DFT results

Q: What does HSE06@PBE give for anatase-type tin(IV) oxide (#141)?
A: The calculated electronic band gap is 3.25 eV.
Experiment gives SnO2 (P42/mnm) a band gap of 3.6 eV (bulk).

Q: What does GGA-PBEsol give for SnPbTe2 (#129) (remark: without LO-TO splitting)?
A: The maximum zone-center phonon frequency (no LO-TO splitting) is 103 cm^-1.
Experiment gives Pb0.5Sn0.5Te (alloy, cubic rocksalt, Fm-3m) a highest zone-centre phonon of 41.13 cm⁻¹ (300 K, inelastic neutron scattering).

Task: estimate the vdW-DF-C09 result for Mn5Si3-type Zr5Si3.
Answer: electronic DOS in a window of about ±0.4 eV centered on the Fermi energy 0.532 states/eV per atom

Task: estimate the GGA-PBE result for zincblende cadmium(II) telluride (#216) (biaxially strained by -1% in the (111) plane) (remark: without LO-TO splitting).
Answer: maximum zone-center phonon frequency (no LO-TO splitting) 134 cm^-1
As measured, unstrained CdTe (F-43m) has a highest zone-centre phonon of 141 cm⁻¹ (Raman scattering).

Task: estimate the MACE-MPA-0 (machine-learned potential) result for AlGaB2N4 (Amm2) (-1% uniaxial strain along [001]).
Answer: V/N 8.3 Å3/atom

Q: What does GGA-PBE give for tungstia (WO3) (#113) (biaxially strained by -0.75% in the (001) plane)?
A: The unit-cell parameter a is 7.577 Å, the lattice parameter c is 3.969 Å, the theoretical density is 6.757 g/cm3, the avg. NN distance rNN is 1.793 Å, the minimum distance from W to its nearest neighbors is 1.761 Å and the longest W–neighbour distance in the first coordination sphere is 2.215 Å.
In experiments on unstrained WO3 (P21/c), the density is 7.16 g/cm³ (specific gravity).

Q: What does MACE-MPA-0 (machine-learned potential) give for In5GaSb6 (C2/m) (at 0.5 GPa)?
A: The V/N is 27.5 Å3/atom.

Task: estimate the SevenNet-l3i5 (machine-learned potential) result for Cd7S3Se2Te2 (#44) (biaxially strained by +1% in the (010) plane).
Answer: V/N 30.2 Å3/atom